{"formula": "Na3BiMn2O6", "sg": "Fddd", "xc": "PBE+U", "largest spin moment on one atom [μB]": 4.600}
{"formula": "trigonal Ru₃PtRh₂", "sg": "P3m1", "case": "ε_biax = -3% in the (0001) plane", "xc": "LDA", "remark": "doubtful", "energy relative to the unstrained cell [meV/atom]": 55.20}
{"formula": "InGaAl2As2Sb2", "sg": "Pm", "xc": "SevenNet-l3i5 (machine-learned potential)", "shear modulus (Hill average) [GPa]": 21.58, "Young's modulus (Hill average) [GPa]": 56.83, "highest zone-centre vibration of the computed cell [cm⁻¹]": 319.5, "energy relative to the Fmm2 order [meV/atom]": 4.896}
{"formula": "α-cristobalite silica", "case": "ε_biax = +1.5% in the (001) plane", "xc": "r2SCAN", "lowest optical phonon at the zone centre (negative if imaginary) [cm⁻¹]": 43.70, "mean electronic relative permittivity": 2.159, "long-wavelength refractive index (mean over directions)": 1.469, "birefringence (extraordinary less ordinary index)": -0.006, "observed": "unstrained SiO2 (P41212): electronic permittivity 2.2 (along c); unstrained SiO2 (low-cristobalite, P41212): refractive index 1.487 (at 589 nm, 298 K, synthetic, mean index, white light, immersion); unstrained SiO2 (α-cristobalite, P41212): size of the birefringence 0.003 (at 589 nm, approximate value)"}